First-principles data

r2SCAN run on AlN (space group F-43m, #216) finished: K0 = 213 GPa [observed: AlN (wurtzite, P63mc): bulk modulus 207.9 GPa]
PBEsol run on Mg3Pd3As4 (space group P-43m, #215), at the lattice parameters of Mg3Cu3As4 finished: mean NN distance = 2.487 Å, average Pd-site bond length (4 nearest neighbors) = 2.402 Å
PBE+U run on MnNiSiO4 (space group Pnma, #62) finished: net magnetization = 0.00 μB/atom
HSE06@PBE run on PbHfO3 (space group I4/m, #87), biaxial ε∥ = +3%, (001) plane finished: calculated energy gap = 3.54 eV [observed: unstrained PbHfO3 (perovskite, Pbam): band gap 3.4 eV (optical measurement)]
HSE06@PBE run on W2MoS5Se, sheet, +1% uniaxial strain along a shortest lattice vector (remark: doubtful) finished: VBM depth below vacuum = 5.96 eV
PBE+U run on Tl4CoO3 (space group C2/c, #15) finished: net magnetization = 0.00 μB/atom
PBEsol run on CrSi2 (space group P6422), +2.4% uniaxial strain along [0001], other dimensions held finished: calculated energy gap = 0.36 eV [observed: unstrained CrSi2 (P6222): band gap 0.3 eV (approximate)]
PBE run on HfPdSi2 (space group Pmma, #51), at the lattice parameters of HfNiSi2 finished: density of states within about 0.2 eV of the Fermi energy = 0.471 states/eV per atom
RPBE run on V2O5 (space group I4/mmm) (remark: doubtful: it includes the strain energy of another functional's geometry) finished: formation energy from the elements = -1.89 eV/atom [observed: V2O5 (Pmmn): formation enthalpy -1551 kJ/mol (powder, 298 K, standard enthalpy quoted from the CRC Handbook)]
SevenNet-0 (machine-learned potential) run on hexagonal NiSe (remark: doubtful: it includes the strain energy of another functional's geometry) finished: structural energy difference relative to the P4/nmm form = -6.08 meV atom⁻¹
r2SCAN run on Ge3As4 (space group P63, #173) finished: structural energy difference relative to the P63/m form = -33.67 meV atom⁻¹
WC run on HfZrN2 (space group P4/mmm, #123) finished: mean atomic volume = 11.6 Å³ per atom